Calculated properties

At the r²SCAN0 level, cubic boron nitride shows an elastic constant C33 of 866 GPa, an elastic constant C44 of 495 GPa and an elastic constant C66 of 495 GPa. Experimentally, it has a C44 of 480 GPa.